Calculated properties

crystal, symmetry, system, theory, remark, result, experiment
cubic SrTiO3, Pm-3m, strained +4.5% in shear between [001] and [110], vdW-DF-C09, -, hole mass (harmonic mean over directions) 1.206 m_e; energy relative to the unstrained cell 9.193 meV/atom; shear stress 5.538 GPa, -
DyTi2InGa3, Fmm2, +1.8% shear strain between [001] and [010], PBEsol, "doubtful: the cells may be in different spin or electronic states, so their differences needn't come from the stated change", net magnetic moment 0.66 μB/atom, -
C7H5NO5, P-1, -, HSE06+D3, -, lattice constant a 5.097 Å; lattice constant b 8.796 Å; lattice constant c 9.294 Å; density 1.710 g/cm³; mean distance to the nearest neighbour 1.151 Å; shortest distance from H to its first shell of neighbours 0.986 Å, "a = 5.125, b = 8.776, c = 9.267 Å (single crystal, 120 K, single-crystal diffraction, on the paper's own axes)"
Fe6Co3PdNi2, P4/mmm, -, PBEsol, -, net magnetic moment 1.88 μB/atom, -
ScRhSnAl4, P4/mmm, +0.5% biaxial strain parallel to (100), HSE06, -, "density of states within about 0.2 eV of the Fermi level 0.253 states/eV per atom; energy relative to the unstrained cell 0.600 meV/atom; mean in-plane stress, positive in tension 1.085 GPa", -
Si13C, I-4m2, -, PBEsol, -, volume 18.4 Å³/atom, -
TaCo3B2, P6/mmm, -, HSE12s, -, density of states within about 0.2 eV of the Fermi level 0.277 states/eV per atom, -
LiAlSe2, I-42d, -2.4% strain applied along the [100] axis, HSE06, -, volume 22.9 Å³/atom, -
ZnCd4S4Se, P1, -, Stillinger-Weber (force field), -, volume 24.4 Å³/atom, -
HfRh5, Cmmm, "(001) plane strained biaxially by +1%, remaining dimensions unchanged", HSE06, -, calculated band gap 0.00 eV, -
Li5IrO4, C2/m, -, TM, -, net magnetic moment 0.20 μB/atom, -
MoBr4, C2/m, +0.8% strain applied along the [001] axis, rVV10, -, net magnetic moment 0.20 μB/atom, -